First-principles data

Task: estimate the r2SCAN+rVV10 result for LaPtAs (I41md).
Answer: calculated band-gap energy 0.00 eV

Task: estimate the r²SCAN result for rhombohedral Na2Li2SrP2 (R-3m) (remark: without LO-TO splitting).
Answer: ω_max(Γ) 381 1/cm

Task: estimate the sX-LDA result for rhombohedral Hf2Ta3Rh (R-3m).
Answer: near-Fermi-level density of states (DOS, window half-width ≈ 0.2 eV) 0.431 states/eV per atom

Task: estimate the GGA-PBEsol result for tetragonal CuInSiSe4 (I-4) (remark: without LO-TO splitting).
Answer: ω_max(Γ) 411 1/cm

Q: What does HSE give for tetragonal Zr2PdCu (P4/mmm)?
A: The calculated band-gap energy is 0.00 eV.

Q: What does MACE-MPA-0 (machine-learned potential) give for rhombohedral Li2TlAsI6 (R-3) (-1% uniaxial strain along [0001])?
A: The E(ε) − E(0) is 0.148 meV atom⁻¹ and the σ_uniaxial (tensile > 0) is -0.119 GPa.

Q: What does HSE06+D3(BJ) give for rhombohedral Te2Se (R3m) (at 0.5 GPa)?
A: The volume is 27.9 Å^3/atom.

Task: estimate the GGA-PBEsol result for tetragonal MgSnZn2Te4 (I-4).
Answer: volume 32.9 Å^3/atom

Q: What does SCAN give for zinc blende GaAs (F-43m) (+1.5% uniaxial strain along [001])?
A: The calculated direct gap Eg,dir is 0.661 eV.
Experimentally, unstrained GaAs (cubic, F-43m) has a band gap of 1.42 eV (direct).

Task: estimate the HSE result for tetragonal LaAg4Si2 (I4/mmm).
Answer: volume 19.3 Å^3/atom

Q: What does HSE give for orthorhombic Fr2Au2SeS (Amm2) (remark: doubtful: it includes the strain energy of another functional's geometry)?
A: The mixing energy relative to FrAuSe and FrAuS in the Cmcm structure is 1.850 meV atom⁻¹.

Task: estimate the OFR2 result for tetragonal Zn2SnSe4 (I-4).
Answer: electron band mass 0.13 m₀

Task: estimate the PBEsol+D3 result for delafossite CuInO2 (R-3m) (+1.5% uniaxial strain along [11-20]) (remark: without LO-TO splitting).
Answer: ω_max(Γ) 655 1/cm
When unstrained CuInO2 (3-layer polytype, R-3m) is measured, the highest zone-centre phonon is 678 cm⁻¹ (powder, Raman).

Q: What does v2-sregTM give for cubic W2CrFe (Fm-3m)?
A: The calculated band-gap energy is 0.00 eV.

Task: estimate the r²SCAN result for tetragonal Sn3Ge5 (P-4m2) (-1.5% biaxial strain in the (110) plane).
Answer: strain perpendicular to the (110) plane 1.231 %

Q: What does PBEsol0 give for In2GaN3 (P-3m1) (+0.75% uniaxial strain along [0001])?
A: The calculated direct gap Eg,dir is 2.258 eV.

Q: What does GGA-PBEsol give for orthorhombic Sc2FeRuIn2 (Amm2)?
A: The mass density is 7.649 g/cm3, the average nearest-neighbor distance is 2.717 Å, the average distance from Ru to its 14 nearest neighbors is 2.981 Å and the average distance from Fe to its 14 nearest neighbors is 2.981 Å.

Q: What does SevenNet-0 (machine-learned potential) give for monoclinic Ti3VCr2N6 (C2/m)?
A: The volume is 9.1 Å^3/atom.

Task: estimate the DFT-LDA result for rhombohedral InSbO3 (R3m).
Answer: hole conductivity effective mass (directional harmonic mean) 1.859 m₀, modulus of rigidity (Hill average) 28.00 GPa, polycrystalline Young's modulus (Hill) 75.97 GPa, second-order elastic constant C11 172.1 GPa and second-order elastic constant C12 109.5 GPa

Q: What does GGA-PBEsol give for SrAgNiZn (R3m)?
A: The Debye temperature from elastic wave velocities is 210.3 K.

Task: estimate the r²SCAN result for Ga6AlSb7 (I-4m2).
Answer: ΔEf -0.24 eV atom⁻¹

Task: estimate the GGA-PBEsol result for tetragonal CSi4 (I-4m2).
Answer: volume 15.6 Å^3/atom

Q: What does HSE give for orthorhombic InAl (Pmmn)?
A: The near-Fermi-level density of states (DOS, window half-width ≈ 0.2 eV) is 0.356 states/eV per atom and the Fermi velocity averaged over the Fermi surface is 13.09 10⁵ m/s.

Q: What does r²SCAN give for KAgZn3O4 (Cm) (+1.6% biaxial strain in the (010) plane)?
A: The calculated direct gap Eg,dir is 0.687 eV.

Q: What does GGA-PBEsol give for trigonal Ga5AlN4As2 (P3m1) (on the lattice of Ga5AlN4P2) (remark: without LO-TO splitting)?
A: The ω_max(Γ) is 642 1/cm.

Q: What does GGA-PBEsol give for BaZn2GaGe (I-4m2) (remark: without LO-TO splitting)?
A: The ω_max(Γ) is 171 1/cm.

Task: estimate the DFT-LDA result for Rb3ClBr2 (P-3m1).
Answer: lowest zone-center optical phonon frequency (negative if imaginary) 57.15 1/cm

Q: What does HSE give for monoclinic Cu3Al2GaS6 (C2/m)?
A: The mass density is 3.708 g/cm3, the average nearest-neighbor distance is 2.219 Å, the unit-cell edge length a is 6.176 Å, the unit cell dimension b is 10.70 Å, the unit cell dimension c is 7.170 Å and the angle β between the conventional lattice vectors a and c is 106.7 degrees.

Task: estimate the GGA-PBEsol result for Au2PtIn (I4/mmm).
Answer: bulk modulus 166 GPa

Q: What does r²SCAN give for monoclinic Cd2HgZnS3Se (Pm)?
A: The ΔEf is -0.68 eV atom⁻¹.

Q: What does r²SCAN give for tetragonal Sc2Ag3 (I4/mmm)?
A: The lowest zone-center optical phonon frequency (negative if imaginary) is 89.70 1/cm, the ρph(300 K) along c is 20.81 μΩ-cm, the electron-phonon coupling strength λ is 0.316 and the electron mean free path λ (300 K) is 6.881 nm.

Q: What does r²SCAN give for anatase TiO2 (I41/amd) (-1% biaxial strain in the (100) plane)?
A: The volume is 11.3 Å^3/atom.
In experiments on unstrained TiO2 (I41/amd), the volume is 11.17 Å³/atom (diffraction).